First-principles data

Compound	Symmetry	Functional	Result
CeB2C2	P4/mbm	the Hubbard-I limit (on PBEsol, with multiplets scaled to measurement)	f-ion oxidation state (Hubbard-I) 3; VB → f electron transfer energy in the Hubbard-I limit 4.1 eV
C15 EuIr2	-	the Hubbard-I limit (on PBEsol, with multiplets scaled to measurement)	f-ion oxidation state (Hubbard-I) 3; VB → f electron transfer energy in the Hubbard-I limit 0.4 eV
Sm5NiBi3	#193	the Hubbard-I limit (on PBEsol, with multiplets scaled to measurement)	f-ion oxidation state (Hubbard-I) 3; VB → f electron transfer energy in the Hubbard-I limit 0.7 eV
UPS	P4/nmm	the Hubbard-I limit (on PBEsol, with multiplets scaled as the lanthanides' are)	f-ion oxidation state (Hubbard-I) 3; VB → f electron transfer energy in the Hubbard-I limit 5.5 eV
La2CeAs3	#164	the Hubbard-I limit (on PBEsol, with multiplets scaled to measurement)	f-ion oxidation state (Hubbard-I) 3; VB → f electron transfer energy in the Hubbard-I limit 4.4 eV
CsSmZnTe3	#63	the Hubbard-I limit (on PBEsol, with multiplets scaled to measurement)	f-ion oxidation state (Hubbard-I) 3; VB → f electron transfer energy in the Hubbard-I limit 1.4 eV
Eu(PF6)Cl	R3m	the Hubbard-I limit (on PBEsol, with multiplets scaled to measurement)	f-ion oxidation state (Hubbard-I) 2
Na3Tm5Ag2Te10	#12	the Hubbard-I limit (on PBEsol, with multiplets scaled to measurement)	f-ion oxidation state (Hubbard-I) 3; VB → f electron transfer energy in the Hubbard-I limit 2.1 eV
TmWIr6	#123	the Hubbard-I limit (on PBEsol, with multiplets scaled to measurement)	f-ion oxidation state (Hubbard-I) 3; VB → f electron transfer energy in the Hubbard-I limit 3.1 eV
U3NiRu2Al3	#189	the Hubbard-I limit (on PBEsol, with multiplets scaled as the lanthanides' are)	f-ion oxidation state (Hubbard-I) 4; VB → f electron transfer energy in the Hubbard-I limit 0.7 eV
EuIrCu	#74	the Hubbard-I limit (on PBEsol, with multiplets scaled to measurement)	f-ion oxidation state (Hubbard-I) 3; VB → f electron transfer energy in the Hubbard-I limit 0.0 eV
EuPdAs	#194	the Hubbard-I limit (on PBEsol, with multiplets scaled to measurement)	f-ion oxidation state (Hubbard-I) 2
CsEuCl3	Pm-3m	the Hubbard-I limit (on PBEsol, with multiplets scaled to measurement)	f-ion oxidation state (Hubbard-I) 2
EuSiF6	#166	the Hubbard-I limit (on PBEsol, with multiplets scaled to measurement)	f-ion oxidation state (Hubbard-I) 2
Rb2NaGdCl6	P21/c	the Hubbard-I limit (on PBEsol, with multiplets scaled to measurement)	f-ion oxidation state (Hubbard-I) 3; VB → f electron transfer energy in the Hubbard-I limit 7.2 eV
UTa4C5	#166	the Hubbard-I limit (on PBEsol, with multiplets scaled as the lanthanides' are)	f-ion oxidation state (Hubbard-I) 4; VB → f electron transfer energy in the Hubbard-I limit 0.5 eV
hexagonal Gd2O3	P-3m1	the Hubbard-I limit (on PBEsol, with multiplets scaled to measurement)	f-ion oxidation state (Hubbard-I) 3; VB → f electron transfer energy in the Hubbard-I limit 8.1 eV
U2CN	#166	the Hubbard-I limit (on PBEsol, with multiplets scaled as the lanthanides' are)	f-ion oxidation state (Hubbard-I) 4; VB → f electron transfer energy in the Hubbard-I limit 1.3 eV
KEuO2	#166	the Hubbard-I limit (on PBEsol, with multiplets scaled to measurement)	f-ion oxidation state (Hubbard-I) 3; VB → f electron transfer energy in the Hubbard-I limit 3.2 eV
SmTlPb2	#123	the Hubbard-I limit (on PBEsol, with multiplets scaled to measurement)	f-ion oxidation state (Hubbard-I) 3; VB → f electron transfer energy in the Hubbard-I limit 0.5 eV
Yb4Bi3	#220	the Hubbard-I limit (on PBEsol, with multiplets scaled to measurement)	f-ion oxidation state (Hubbard-I) 2